Simulation summary

| formula | symmetry | system | observed | functional | computed minimum vertical band gap [eV] |
|---|---|---|---|---|---|
| CsNaS | P4/nmm | - | - | HSE06@PBE | 3.783 |
| magnesium beryllium nitride (MgBe$_{2}$N$_{2}$) | P$\bar{3}$m1 | - | - | DFT-LDA | 5.079 |
| gallium arsenide | - | pressurized to 2 GPa | GaAs (zincblende, F-43m) at ambient pressure: band gap 1.43 eV | GW (G₀W₀@PBE) | 1.233 |
| β-cristobalite silica | I$\bar{4}$2d | - | SiO2 (P42/mnm): optical gap 8.75 eV (single crystal, 290 K, optical absorption threshold) | PBE0@PBE | 8.391 |
| tetragonal rutile tin dioxide | - | biaxial ε$_{∥}$ = +2.25%, (001) plane | unstrained SnO2 (rutile, P42/mnm): band gap 3.7 eV (0 K) | GGA-PBE | 0.481 |
| lithium fluoride | - | pressurized to 10 GPa | LiF (rock salt, Fm-3m) at ambient pressure: band gap 13.7 eV (mostly low-temperature values) | PBE0 | 13.44 |
| TiSiC$_{2}$ | P$\bar{4}$m2 | under biaxial strain of -3% in the (110) plane, other dimensions fixed | - | GW (G₀W₀@PBE) | 0.715 |
| HfSiC2 | P3m1 | - | - | r²SCAN | 1.496 |